With MACE-MPA-0 (machine-learned potential), we obtain for titanium cobalt germanide (TiCoGe) (P$\bar{6}$2m) an average volume per atom of 13.8 Å³ per atom.
In experiments on unstrained Sb2Se2Te (R3m), the volume is 28.79 Å³/atom (diffraction). With PBE+D3(BJ), we obtain for Sb$_{2}$Se$_{2}$Te (R$\bar{3}$m) (-1% (0001) biaxial strain) an average volume per atom of 27.6 Å³ per atom.
Experimentally, TaRh3 (Pm-3m) has a volume of 14.38 Å³/atom (diffraction). With PW91, we obtain for L12 TaRh$_{3}$ an average volume per atom of 14.8 Å³ per atom.
With PET-OMat-S (machine-learned potential), we obtain for ordered Ta$_{0.5}$Nb$_{0.5}$Co$_{2}$ (F$\bar{4}$3m) (+2% [001] uniaxial strain) an average volume per atom of 12.7 Å³ per atom.
With DFT-PBE, we obtain for Pt$_{3}$PdGeSi$_{3}$ (Pm) (-3% (010) biaxial strain) an average volume per atom of 15.3 Å³ per atom.
With PET-OMAD-S (machine-learned potential), we obtain for ordered Mg$_{0.375}$Zn$_{0.625}$S (Pm) (+2% (100) biaxial strain) an average volume per atom of 20.9 Å³ per atom.
When LiNbO3 (R3c) is measured, the volume is 10.61 Å³/atom (293 K, diffraction). Calculations on ferroelectric LiNbO3 (R3c) with DFT-PBEsol yield an average volume per atom of 10.5 Å³ per atom.
Calculations on titanium cobalt germanide (Ti$_{4}$Co$_{7}$Ge$_{6}$) (Im$\bar{3}$m) (+2% [111] uniaxial strain) with RPBE yield an average volume per atom of 13.7 Å³ per atom.
Calculations on sodium copper aluminum sulfide (NaCuAlS$_{3}$) (Imm2) with MACE-MPA-0 (machine-learned potential) yield an average volume per atom of 18.5 Å³ per atom.
With PET-OMat-S (machine-learned potential), we obtain for Sn$_{2}$HfGeN$_{4}$ (Cm) (+2.25% [100] uniaxial strain) an average volume per atom of 16.1 Å³ per atom.
With rigid-ion Morse (force field), we obtain for SnGe$_{2}$SiO$_{8}$ (P3) (at 10 GPa) an average volume per atom of 16.7 Å³ per atom.
Experimentally, RuSb2 (Pnnm) has a volume of 21.05 Å³/atom (diffraction). With DFT (LDA), we obtain for marcasite-type RuSb$_{2}$ an average volume per atom of 21.1 Å³ per atom.